DFT results

optB88-vdW run on orthorhombic Ti2Nb3CN4 (Immm, orthorhombic), (010) in-plane biaxial strain of -1.2% finished: density of states within about 0.2 eV of the Fermi level = 0.421 states/eV per atom
r2SCAN run on α-Ta5Si3 (I4/mcm, tetragonal), (001) in-plane biaxial strain of +1.6% finished: density of states within about 0.4 eV of the Fermi level = 0.355 states/eV per atom, energy relative to the unstrained cell = 10.88 meV/atom, mean in-plane stress, positive in tension = 6.745 GPa
PBEsol run on IrCoSi2 (P21), +1.2% uniaxial strain along [001] finished: energy relative to the unstrained cell = 0.909 meV/atom, uniaxial stress, positive in tension = 2.007 GPa
PBE+U run on monoclinic Cr2S3O10 (P21/m, monoclinic) finished: net moment = 0.00 μB/atom
PBE+D3+SOC run on Te-I, (0001) in-plane biaxial strain of +1% (remark: without LO-TO splitting) finished: top optical phonon = 127 cm-1; vs observed: unstrained Te (P3221): highest zone-centre phonon 141 cm⁻¹ (Raman at room temperature)
r2SCAN run on monoclinic TiTa2NbN4 (P2/m, monoclinic), at a pressure of 3 GPa finished: lattice constant a = 5.316 Å, lattice constant b = 3.075 Å, lattice constant c = 5.362 Å, density = 11.21 g/cm³, mean distance to the nearest neighbour = 2.163 Å, shortest distance from Ta to its first shell of neighbours = 2.150 Å
PBEsol run on rhombohedral Ge9Si5 (R3m, rhombohedral), (0001) in-plane biaxial strain of +0.8% finished: volume = 22.0 Å³/atom
PET-OMat-S (machine-learned potential) run on Mn3GaN (Pm-3m), +1.6% biaxial strain in the (001) plane, other dimensions held finished: energy relative to the unstrained cell = 4.694 meV/atom, mean in-plane stress, positive in tension = 3.986 GPa
PBE run on orthorhombic B5N2P3 (Imm2, orthorhombic), (010) in-plane biaxial strain of +3% finished: lattice constant a = 3.061 Å, lattice constant b = 14.69 Å, lattice constant c = 4.344 Å, density = 2.975 g/cm³, mean distance to the nearest neighbour = 1.746 Å, shortest distance from B to its first shell of neighbours = 1.597 Å
optB86b-vdW run on AlB2-type ScB2 finished: volume = 10.0 Å³/atom; vs observed: volume 10.08 Å³/atom (diffraction)
PBE run on fluorite-type SiO2 finished: calculated band gap = 1.79 eV; vs observed: SiO2 (quartz, P3121): band gap 9.0 eV (approximate)
rev-vdW-DF2 run on Li2ClI (P4mm) (remark: without LO-TO splitting) finished: top optical phonon = 323 cm-1
PBE run on RuCo (R-3m) (remark: not the ground state) finished: density of states within about 0.2 eV of the Fermi level = 1.411 states/eV per atom, mean Fermi velocity = 3.952 10⁵ m/s, spin polarisation near the Fermi level = -19.77 %, largest spin moment on one atom = 1.170 μB
rigid-ion Morse (force field) run on orthorhombic Ba2TiSnO6 (Amm2, orthorhombic), -1% [001] uniaxial strain (remark: doubtful) finished: volume = 13.4 Å³/atom
r2SCAN run on monoclinic MgZnSn2O6 (Cm, monoclinic) (remark: doubtful: it includes the strain energy of another functional's geometry) finished: energy of formation = -2.03 eV/atom
PBE+D3 run on SnSiO4 (Pmn21), -1% biaxial strain in the (001) plane finished: mean electron mass = 0.29 m_e